Simulation summary

lanthanum tantalum oxynitride [P1, triclinic] / HSE / calculated min. direct gap 2.27 eV / calculated SOC-corrected band gap 2.24 eV [measured: LaTaON2 (alloy, C2/m): band gap 1.9 eV (optical measurement); LaTaON2 (alloy, Imma): band gap 2.0 eV (optical measurement)]
In3CrO6 [Ia-3] / r²SCAN / E_f -1.96 eV/atom